First-principles data

According to HISS, Y2IrSi in Amm2, No. 38 (ε_[001] = -1%, uniaxial) has a V/N of 21.9 Å3/atom.

At the HSE06 hybrid DFT level, LaHg3Al in I4mm, No. 107 (under biaxial strain of -1% in the (001) plane) shows a V/N of 23.9 Å3/atom.

At the r2SCAN meta-GGA level, PbS in P21/m shows a V/N of 30.3 Å3/atom. Experimentally, PbS (Fm-3m) has a volume of 26.15 Å³/atom (diffraction).

At the HSE06 hybrid DFT level, Mg3Zn3S2Te4 in Cm, No. 8 shows a V/N of 27.6 Å3/atom.

At the DFT (PBEsol) level, ordered Mg0.8Zn0.2O in R-3m, No. 166 (12 GPa) shows a V/N of 8.8 Å3/atom.

According to PET-OMat-S (machine-learned potential), MgHfZrPd in P4mm has a V/N of 20.2 Å3/atom.

At the AM05 level, strontium gallium tantalate in C2/m, No. 12 shows a V/N of 12.3 Å3/atom. Measurements on Sr2GaTaO6 (I4/m) find a volume of 12.27 Å³/atom (298 K, diffraction).

At the vdW-DF-cx level, Rb3NaAuICl2 in Pm, No. 6 shows a V/N of 36.6 Å3/atom.

According to r2SCAN+rVV10, monoclinic WO3 in P21/c has a V/N of 13.1 Å3/atom. When it is measured, the volume is 13.24 Å³/atom (diffraction).

At the MACE-MPA-0 (machine-learned potential) level, YNiAs in P63/mmc, No. 194 shows a V/N of 18.4 Å3/atom.

According to r2SCAN meta-GGA, M-type LuTaO4 in C2/c has a V/N of 11.9 Å3/atom. Measurements on LuTaO4 (P2/c) find a volume of 11.92 Å³/atom (diffraction).

According to PET-OMat-S (machine-learned potential), ZrTaWMo in Pm, No. 6 has a V/N of 17.8 Å3/atom.

At the PET-OMat-S (machine-learned potential) level, LaFe2In2B in P4/mmm shows a V/N of 17.6 Å3/atom.

According to r2SCAN meta-GGA, CaSiTeO6 in P-6c2, No. 188 has a V/N of 11.9 Å3/atom.

At the PET-OMAD-S (machine-learned potential) level, Mg2SiO4 in P-3m1 (+3% biaxial strain in the (0001) plane) shows a V/N of 11.0 Å3/atom. Measurements on unstrained Mg2SiO4 (Pnma) find a volume of 10.31 Å³/atom (77 K, diffraction).

According to PET-OMat-S (machine-learned potential), LaZnHfAs3 in P21/m, No. 11 has a V/N of 23.1 Å3/atom.